{"compound": "Al₂Ir", "space_group": "Fm-3m", "method": "GGA-PBEsol", "volume per atom [A^3/atom]": 16.7}
{"compound": "ClSbSe", "space_group": "R3m", "method": "DD-PBE0", "calculated VBM–CBM gap [eV]": 1.41}
{"compound": "S", "space_group": "P3221", "system": "+2.4% shear strain between [1-100] and [11-20]", "measured": "unstrained S (orthorhombic S8, Fddd): highest zone-centre phonon 470 cm⁻¹ (powder, Raman)", "method": "LDA", "remark": "without LO-TO splitting", "highest Γ-point phonon frequency [cm^-1]": 500}
{"compound": "AsAt₂Cd₄P", "space_group": "I-4", "method": "PET-MAD-S 1.6+D3(BJ) (machine-learned potential)", "formation energy from the elements [eV atom⁻¹]": -0.36}
{"compound": "CuHf₂Ni", "space_group": "Amm2", "method": "HSE12s", "calculated VBM–CBM gap [eV]": 0.00}
{"compound": "alpha-O₅V₂", "space_group": "Pmmn", "system": "uniaxial strain ε = +1.5% along [010]", "measured": "unstrained O5V2 (Pmmn): volume 12.65 Å³/atom (diffraction)", "method": "GGA-PBEsol", "volume per atom [A^3/atom]": 12.6}
{"compound": "CoCuMg₂Zn₂", "space_group": "C2/m", "method": "r²SCAN", "mean bond length at the Zn site for 6-fold coordination [Å]": 2.471, "mean bond length at the Cu site for 6-fold coordination [Å]": 2.493}
{"compound": "Al₂Cd₂Se₅", "space_group": "P-3m1", "method": "PBEsol+D3(BJ)", "formation energy from the elements [eV atom⁻¹]": -0.60}
{"compound": "TiFeCoSi", "space_group": "F-43m", "method": "vdW-DF", "DOS within ~0.2 eV of EF [states/eV per atom]": 0.494, "average band velocity magnitude at EF [10⁵ m/s]": 2.214, "spin polarization around the Fermi energy [%]": 98.73, "maximum local spin moment [μB]": 0.591}
{"compound": "GeLi₂Te₄Zn", "space_group": "I-42m", "method": "HSE", "volume per atom [A^3/atom]": 29.5}
{"compound": "Al₂MgO₄ spinel", "space_group": "Fd-3m", "system": "uniaxial strain ε = -3% along [111]", "method": "HSEsol", "calculated lowest direct band-gap energy E_dir [eV]": 7.067}
{"compound": "HfInZn", "space_group": "I4mm", "method": "OFR2", "calculated VBM–CBM gap [eV]": 0.00}